First-principles data

According to DFT (LDA), Pb2NBr (R-3m) has a V/N of 22.1 Å³ per atom. At the WC level, ordered In0.5Al0.5P0.5Sb0.5 (P-4m2) (-3% [100] uniaxial strain) (remark: without LO-TO splitting) shows a highest phonon wavenumber at q = 0 (without LO–TO splitting) of 383 cm⁻¹. According to MACE-MPA-0 (machine-learned potential), ordered HfSn0.5Si0.5O4 (I-4m2) has a V/N of 12.3 Å³ per atom. At the PBE+U level, TlMn3VO6 (Cm) shows an E_form of -1.86 eV atom⁻¹. At the AM05 level, AlB2N3 (Cmc2_1) (16 GPa) shows an electron band mass of 0.86 m_e. At the DFT-PBE level, Cu2Co3Ni3 (P-4m2) shows an electronic DOS in a window of about ±0.2 eV centered on the Fermi energy of 1.372 states/eV per atom, a spin polarization P close to the Fermi level of -74.28 % and a highest spin magnetic moment among all atomic sites of 1.763 μB. At the DFT (LDA) level, TiWSi2 (Pmm2) shows an electronic DOS in a window of about ±0.2 eV centered on the Fermi energy of 0.417 states/eV per atom and an avg. Fermi velocity vF of 5.839 10⁵ m/s. According to DFT (LDA), Nb2Ge (P-3m1) has a V/N of 17.6 Å³ per atom. At the GW (G₀W₀@PBE) level, SrZrO3 (P4mm) (at 6 GPa) shows a calculated minimum direct energy gap of 5.327 eV. According to revPBE+D3, Hg3SSeTe (P3m1) has a V/N of 28.8 Å³ per atom. According to DFT-PBE, RuCo2NiSi8 (P4/mmm) has an electronic DOS in a window of about ±0.4 eV centered on the Fermi energy of 0.361 states/eV per atom. At the AM05 level, Mn2AsCl (P3m1) (remark: not the ground state) shows an electronic DOS in a window of about ±0.2 eV centered on the Fermi energy of 0.866 states/eV per atom, an avg. Fermi velocity vF of 1.875 10⁵ m/s, a spin polarization P close to the Fermi level of -67.41 % and a highest spin magnetic moment among all atomic sites of 4.160 μB. According to DFT-PBEsol, Li2AgHF2 (P-3m1) (biaxially strained by -3% in the (0001) plane) has an a of 2.818 Å, a cell parameter along the c axis of 8.265 Å, a density of 4.695 g/cm^3, a mean nearest-neighbour (NN) spacing of 2.052 Å, a shortest bond length from H to its first coordination sphere of 2.015 Å and a first-shell H bond distance (max.) of 2.015 Å. According to r2SCAN+rVV10, ordered PbS0.25Se0.5Te0.25 (Pm) has a calculated Eg of 0.34 eV. According to DFT-PBEsol, Na3LiZn2S4 (Imm2) (at 20 GPa) has a V/N of 14.5 Å³ per atom. At the rVV10 level, TiC (Fm-3m) (on the lattice of HfC) shows a C44 of 126.8 GPa, a ν (Hill average) of 0.131, a longitudinal sound speed in the polycrystalline material of 7.177 km/s, a transverse acoustic velocity vT in polycrystalline form of 4.677 km/s and an elastic-constant Debye temperature TD of 652.5 K. In experiments on unstrained TiC (NaCl type, Fm-3m), the Poisson's ratio is 0.188 (ceramic, 296 K, hot pressed, porosity below 2%). At the TASK level, SiC (P3m1) (-1.5% biaxial strain in the (0001) plane) shows a calculated minimum direct energy gap of 3.649 eV. Experimentally, unstrained SiC (3C, F-43m) has a smallest direct gap of 6.0 eV (298 K). According to DFT-PBE, KNaNiF4 (Fmm2) (biaxially strained by -1.5% in the (001) plane) has an electron band mass of 7.50 m_e. At the DFT-PBEsol level, Nb4VN5 (I4/mmm) (+2% biaxial strain in the (100) plane) shows a V/N of 10.4 Å³ per atom. At the GLLB-SC level, H2SeO3 (P1) (at 6 GPa) shows a directionally averaged hole effective mass (harmonic mean) of 2.064 m_e. According to GLLB-SC, Pb2Zn2S3Se (P3m1) has an electron band mass of 0.79 m_e. According to DFT-PBE, Hf2TiMoSi4 (Pmmm) has an electronic DOS in a window of about ±0.2 eV centered on the Fermi energy of 0.607 states/eV per atom. According to MS2, ordered In0.5Ga0.5P (P-4m2) has a calculated Eg of 1.46 eV. Experiment gives In0.5Ga0.5P (alloy, F-43m) a band gap of 1.92 eV (298 K, totally disordered alloy, near 1:1 Ga:In). According to rev-vdW-DF2, CuAuReCl6 (R3) has an E_form of -0.52 eV atom⁻¹. At the DFT (LDA) level, RuNbP2 (P3m1) (6 GPa) shows a calculated Eg of 0.00 eV. At the rSCAN level, Cd7S6Se (R3m) (-1.5% biaxial strain in the (0001) plane) shows a calculated Eg of 1.03 eV. At the GFN1-xTB (tight binding) level, 2H-WSe2 (P63/mmc) (at 3 GPa) (remark: without LO-TO splitting) shows a highest phonon wavenumber at q = 0 (without LO–TO splitting) of 318 cm⁻¹. Experiment gives WSe2 (P63/mmc) at ambient pressure a highest zone-centre phonon of 310 cm⁻¹ (resonant Raman scattering). According to Stillinger-Weber (force field), Cd2ZnS3 (C2) (biaxially strained by +1% in the (001) plane) has an E_strained − E_unstrained of 1.651 meV atom⁻¹ and a mean in-plane stress (negative in compression) of 1.144 GPa. According to PBEsol+D3, ordered Sn0.2Si0.8C (I-4m2) (sheared by +1.8% between the [100] and [001] axes) has an electron band mass of 0.29 m_e. According to PW91, ordered GaP0.25As0.75 (P3m1) (3 GPa) has an electron band mass of 0.06 m_e. When GaP0.25As0.75 (alloy, F-43m) is measured, the electron mass is 0.15 m_e (5.7e+18 carriers per cm³, 300 K, n-type, reflectivity and Faraday rotation). At the DFT (LDA) level, MoSiC2 (P6_3mc) shows an electronic DOS in a window of about ±0.2 eV centered on the Fermi energy of 0.352 states/eV per atom. At the MACE-MPA-0 (machine-learned potential) level, a 2D form of WTe2 (both in-plane lattice constants changed by +2%) shows an E_strained − E_unstrained of 12.56 meV atom⁻¹ and an average in-plane stress (tensile positive) of 2.645 N/m.